Simulation summary

With DFT-PBEsol, we obtain for YFeGe (I4/mmm) a total magnetic moment per atom of 0.07 μ_B/atom. Calculations on RuCo4NiCu2 (Immm) with DFT-r2SCAN yield a total magnetic moment per atom of 1.20 μ_B/atom. Calculations on KCrOsO6 (P312) with HSEsol (remark: not the ground state) yield a total magnetic moment per atom of 0.33 μ_B/atom. Calculations on Mn2RuAl5 (Imm2) with DFT-r2SCAN (remark: doubtful) yield a total magnetic moment per atom of 0.39 μ_B/atom. Calculations on the MnIr3Al2(10-10) surface (P-3m1) (3.7 Å thick film) with r2SCAN+SOC yield a total magnetic moment per atom of 0.59 μ_B/atom. With DFT-HSE06, we obtain for Cu2CrSiSe4 (Fmm2) a total magnetic moment per atom of 0.50 μ_B/atom. With DFT-HSE06, we obtain for a (010) surface slab of IrNiO4 (thickness ≈ 12 Å, indexed as {110} in the underlying tetragonal cell, C substituted for the outermost O) a total magnetic moment per atom of 0.24 μ_B/atom. Calculations on the PuRu(110) surface (Pm-3m) (9.4 Å thick film) with WC (remark: doubtful) yield a total magnetic moment per atom of 2.20 μ_B/atom. Calculations on the Fe3Sn(111) surface (Pm-3m) (4.3 Å thick film) with DFT-r2SCAN yield a total magnetic moment per atom of 2.13 μ_B/atom. Calculations on the KNaEuNbO5(100) surface (P4/nmm) (11.3 Å thick film) with GAM yield a total magnetic moment per atom of 0.67 μ_B/atom. With LDA (VWN), we obtain for CoFe (Pm-3m) a total magnetic moment per atom of 2.18 μ_B/atom. In the lab, CoFe (Pm-3m) shows a saturation moment per atom of 2.35 μB (CuZn type, 0 K, ordered state). Calculations on the V3Mn2Al2(10-11) surface (R-3m) (10.6 Å thick film) with DFT-r2SCAN (remark: doubtful) yield a total magnetic moment per atom of 0.51 μ_B/atom. With DFT (LDA), we obtain for MnCoFe6Pd2Ni2 (Pm) (remark: doubtful) a total magnetic moment per atom of 1.24 μ_B/atom. Calculations on the CoAgCu(100) surface (C2/m) (11.9 Å thick film) with DFT-HSE06 (remark: doubtful: the cells may be in different spin or electronic states, so their differences needn't come from the stated change) yield a total magnetic moment per atom of 0.66 μ_B/atom. Calculations on the MnFeAl(110) surface (I4mm) (9.4 Å thick film) with DFT-PBEsol (remark: doubtful) yield a total magnetic moment per atom of 0.33 μ_B/atom. With optPBE-vdW, we obtain for CsNiC2N2Br (I4/mmm) a total magnetic moment per atom of 0.14 μ_B/atom. With r2SCAN+D3(BJ), we obtain for a 2D sheet of Zr3VTe8 (R-3m) (1 monolayer) (remark: doubtful: the cells may be in different spin or electronic states, so their differences needn't come from the stated change) a total magnetic moment per atom of 0.14 μ_B/atom. Calculations on a (100) surface slab of PdNi4 (~7 Å thick ({211} of the parent cubic lattice)) with N12 yield a total magnetic moment per atom of 0.56 μ_B/atom. With DFT-HSE06, we obtain for the (11-20) surface of Co2Pd2Ni (R3m) (5.2 Å film) (remark: doubtful: the run may have ended in a false, metastable or unconverged electronic or spin state) a total magnetic moment per atom of 1.07 μ_B/atom. With DFT-HSE06, we obtain for L12 FePd3 a total magnetic moment per atom of 1.14 μ_B/atom. Experiment gives it a saturation moment per atom of 1 μB (Cu3Au type, approximate value). With optPBE-vdW, we obtain for PuI3 (Cmcm) a total magnetic moment per atom of 1.25 μ_B/atom. With BEEF-vdW, we obtain for ThCr2Si2-type TbFe2Ge2 a total magnetic moment per atom of 1.39 μ_B/atom. As measured, TbFe2Ge2 (I4/mmm) has a saturation moment per atom of 1.7 μB (in a saturating field, along c, 2 K, SQUID magnetisation at 70 kOe). Calculations on the RhCoNiAl3(11-20) surface (P3m1) (4.1 Å thick film) with DFT-r2SCAN yield a total magnetic moment per atom of 0.22 μ_B/atom. With DFT (LDA), we obtain for PbMn2Cl6 (P-31m) a total magnetic moment per atom of 1.11 μ_B/atom. With WC, we obtain for the Pt2NiZn(100) surface (I4/mmm) (5.8 Å thick film) a total magnetic moment per atom of 0.20 μ_B/atom. Calculations on the (10-11) surface of Co3Cu2 (R-3m) (6.4 Å film) with DFT-PBEsol yield a total magnetic moment per atom of 1.01 μ_B/atom. With DFT-r2SCAN, we obtain for the Co8Si(110) surface (I4/mmm) (20.8 Å thick film) a total magnetic moment per atom of 1.55 μ_B/atom. With DFT-r2SCAN, we obtain for the MnAgAl2(110) surface (P4/mmm) (7.9 Å thick film) a total magnetic moment per atom of 0.79 μ_B/atom. With r2SCAN+D3(BJ), we obtain for VMoSe3Te (Imm2) a total magnetic moment per atom of 0.17 μ_B/atom. With DFT-r2SCAN, we obtain for a (100) film of Fe2Pt2Ni5 (about 12 Å thick (on the ordered crystal's own axes), with Mn for the outermost Ni) a total magnetic moment per atom of 1.83 μ_B/atom. With DFT-PBEsol, we obtain for a (10-10) surface slab of Ca2Cu3 (ca. 11 Å thick, outermost calcium exchanged for europium) a total magnetic moment per atom of 0.98 μ_B/atom. With r2SCAN+rVV10, we obtain for MnS2O6F2 (P-3) a total magnetic moment per atom of 0.45 μ_B/atom.